trigonal ScLuAl2O6 (P-3m1, no. 164) by SevenNet-l3i5+D3(BJ) (machine-learned potential) => cell volume per atom 10.8 Å³ per atom
Lu2SSe2 (C2/m), C2/m order by HSE06 hybrid DFT => cell volume per atom 26.9 Å³ per atom
orthorhombic MnFe8Pt2Pd (Amm2, no. 38) by r2SCAN meta-GGA (remark: not the ground state) => cell volume per atom 13.3 Å³ per atom
rhombohedral MgMn2GeO6 (R3, no. 146) by DFT (PBEsol) (remark: not the ground state) => cell volume per atom 9.9 Å³ per atom
monoclinic SiO2 (P2_1, no. 4) by r2SCAN+D3(BJ) => cell volume per atom 14.4 Å³ per atom [experimental value: SiO2 (P3221): volume 12.57 Å³/atom (diffraction)]
orthorhombic Na2SeO4 (Cmcm, no. 63) by DFT (PBEsol) => cell volume per atom 14.0 Å³ per atom [experimental value: Na2SeO4 (Fddd): volume 13.94 Å³/atom (diffraction)]
Ir3CuAl4 (P2/m) by PET-MAD-S 1.6 (machine-learned potential) => cell volume per atom 13.6 Å³ per atom
Cu12Ga3Ge (Fmm2), +1% biaxial strain in the (100) plane by MACE-MPA-0 (machine-learned potential) => cell volume per atom 12.8 Å³ per atom
trigonal Ta3CrAl2C2 (P3m1, no. 156), +2% equibiaxial strain in (0001) by SevenNet-l3i5 (machine-learned potential) => cell volume per atom 14.1 Å³ per atom
monoclinic BaCaSr2Zn2Bi4 (Cm, no. 8), +1.5% equibiaxial strain in (001) by DFT (PBEsol) => cell volume per atom 33.0 Å³ per atom
trigonal Zr2PtS6 (P-31m, no. 162), -1% equibiaxial strain in (0001) by DFT-LDA => cell volume per atom 20.2 Å³ per atom
BaBi2Al2O7 (R32), -2% uniaxial strain along [0001] by HSE06 hybrid DFT => cell volume per atom 17.6 Å³ per atom
ZnPb2S2Se (C2) by r2SCAN meta-GGA => cell volume per atom 25.4 Å³ per atom
monoclinic Lu2Mo2C3 (C2/m, no. 12) by r2SCAN meta-GGA => cell volume per atom 14.1 Å³ per atom
tetragonal Rb3OsO4 (I4/mmm, no. 139) by MACE-MPA-0 (machine-learned potential) => cell volume per atom 20.6 Å³ per atom
tetragonal FePd2Al3 (P4/mmm, no. 123) by r2SCAN meta-GGA => cell volume per atom 13.2 Å³ per atom
tetragonal Sr2ZrTiN4 (P4mm, no. 99) by PET-MAD-S 1.6 (machine-learned potential) => cell volume per atom 15.8 Å³ per atom
tetragonal La2Bi2O4I3Br (I4mm, no. 107) by optB88-vdW => cell volume per atom 25.4 Å³ per atom
chalcopyrite MgSiAs2 (I-42d), -3% biaxial strain in the (100) plane by SevenNet-0 (machine-learned potential) => cell volume per atom 23.5 Å³ per atom
α-SrSiO3 (C2/c, no. 15), -1% equibiaxial strain in (010) by DFT (PBEsol) => cell volume per atom 14.7 Å³ per atom [experimental value: unstrained SrSiO3 (C2/c): volume 14.87 Å³/atom (293 K, diffraction)]
tetragonal Sc2MoO6 (I-42m, no. 121) by rMS-RPBEl => cell volume per atom 12.6 Å³ per atom
cubic Zr3As4 (I-43d, no. 220), uniaxial strain ε = -0.8% along [001] by r2SCAN meta-GGA => cell volume per atom 19.4 Å³ per atom
trigonal CsInCdCl6 (P312, no. 149) by PET-OMAD-S (machine-learned potential) => cell volume per atom 33.0 Å³ per atom
pyrite-type SiN2, uniaxial strain ε = +1.2% along [001] by mBEEF => cell volume per atom 7.3 Å³ per atom